First-principles data

According to DFT (r2SCAN), Mn₂S₃ (#167) has a volume of 17.1 Å³/atom.
According to rSCAN, Zr₂GeP₃ (#115) has a density of states within about 0.2 eV of the Fermi level of 0.299 states/eV per atom.
At the r²SCAN+SOC level, TiN (#187) (at the lattice parameters of MoN) shows a density of states within about 0.2 eV of the Fermi level of 0.260 states/eV per atom, a largest spin moment on one atom of 0.709 μB and a largest orbital moment on one atom, in size of 0.009 μB.
At the BEEF-vdW level, Sn2Ge2Si3 (R3m) (+1.6% biaxial strain in the (0001) plane) shows a volume of 26.5 Å³/atom.
According to PET-OMAD-S (machine-learned potential), Pt5Zn3 (Pbam) has a bulk modulus of 204 GPa.
According to DFT (PBEsol), CrNa₂O₄ (#148) has a volume of 15.2 Å³/atom. As measured, CrNa2O4 (Cmcm) has a volume of 13.84 Å³/atom (diffraction).
At the hybrid DFT (HSE06) level, Zr3TaNb8 (R3m) shows a density of states within about 0.4 eV of the Fermi level of 1.294 states/eV per atom.
According to DFT (r2SCAN), Ni₄MnPtFe₂ (#123) has a lowest optical phonon at the zone centre (negative if imaginary) of 123.9 cm⁻¹.
According to HSE06+BSE, t-ZrO₂ has a refractive index at 589 nm with excitons of 2.353. As measured, ZrO2 (tetragonal, P42/nmc) has a refractive index of 2.05 (film, visible region, approximate).
At the DFT (PBEsol) level, Ca2Ir4ZnSi3 (P-4m2) shows a formation energy of -0.80 eV/atom.
At the evGW0@r²SCAN level, Ga₂Se₂Te (#109) (+1.5% isotropic strain within the (001) plane) shows a computed smallest direct gap of 3.206 eV.
At the WC level, HgCd₄S₄Te (#44) shows a volume of 26.8 Å³/atom.
At the r²SCAN+rVV10 level, h-BN (P63/mmc) (-4.5% biaxial strain in the (0001) plane, other dimensions held) shows an energy relative to the unstrained cell of 143.4 meV/atom and a mean in-plane stress, positive in tension of -63.48 GPa.
According to LDA (VWN), Ag₂Pd₃ (#123) (+2% isotropic strain within the (001) plane) has a computed band gap of 0.00 eV.
According to DFT (r2SCAN), InSc₅N₆ (#123) (-2% isotropic strain within the (001) plane) (remark: doubtful) has an energy relative to the unstrained cell of 14.13 meV/atom.
At the HSE12 level, ordered In₀.₆₂₅Ga₀.₃₇₅Bi (#12) shows a volume of 28.6 Å³/atom.